Calculated properties

rhombohedral B$_{4}$Ni (R-3m, #166); r²SCAN; atomic volume 7 Å³ per atom
orthorhombic O$_{3}$PdSr (Pnma, #62); r2SCAN+rVV10; atomic volume 13 Å³ per atom
LiCu2AsSe4 (I-4); HSE06; atomic volume 22 Å³ per atom
tetragonal Ho$_{2}$Pt (I4/mcm, #140); r²SCAN; atomic volume 25 Å³ per atom
cubic AlBaNbO$_{6}$Sr (F-43m, #216); r²SCAN; atomic volume 12 Å³ per atom
orthorhombic N$_{2}$SiZn (Pca2$_{1}$, #29); r²SCAN; atomic volume 10 Å³ per atom
trigonal Au$_{6}$GaIn$_{17}$Ni$_{3}$ (P31m, #157); r²SCAN; atomic volume 22 Å³ per atom
C54 NbSi$_{2}$ (Fddd, #70); r²SCAN; atomic volume 15 Å³ per atom; vs expt.: NbSi2 (P6222): volume = 14.60 Å³/atom (diffraction)
Sc2ZrGe5Te (Pmmn); r²SCAN; atomic volume 20 Å³ per atom
tetragonal SeSnZr (P4/nmm, #129); r²SCAN; atomic volume 22 Å³ per atom
LaReOsSi2 (I-4m2); r²SCAN; atomic volume 18 Å³ per atom
tetragonal B$_{2}$LuRh$_{2}$ (I4/mmm, #139); r²SCAN; atomic volume 13 Å³ per atom
SbTe5 (P-3m1); r2SCAN+D4; atomic volume 33 Å³ per atom
Cr3SnC6SbTe2 (P3m1); SCAN; atomic volume 18 Å³ per atom
orthorhombic CoIr$_{3}$W$_{4}$ (Pmm2, #25); r²SCAN; atomic volume 14 Å³ per atom
Hf9Ta7N24 (P-1); r²SCAN; atomic volume 12 Å³ per atom
rhombohedral Ga$_{2}$IrLi$_{4}$Pt (R3m, #160); r²SCAN; atomic volume 13 Å³ per atom
Mg4In4SnTe12 (C2); r2SCAN+rVV10; atomic volume 35 Å³ per atom
hexagonal Co$_{3}$GeNi$_{3}$P$_{2}$ (P-62m, #189); LDA; atomic volume 11 Å³ per atom
RbYPt4 (R-3m); PBEsol; atomic volume 19 Å³ per atom
rhombohedral B$_{2}$MgO$_{6}$Pt (R-3, #148); r²SCAN; atomic volume 9 Å³ per atom
orthorhombic MnPt$_{5}$ (Cmmm, #65); r²SCAN; atomic volume 15 Å³ per atom
orthorhombic GeMn$_{2}$O$_{6}$ (Cmmm, #65); r²SCAN; atomic volume 9 Å³ per atom
monoclinic AgAu$_{2}$InO$_{6}$Sc$_{2}$ (C2/m, #12); r²SCAN; atomic volume 14 Å³ per atom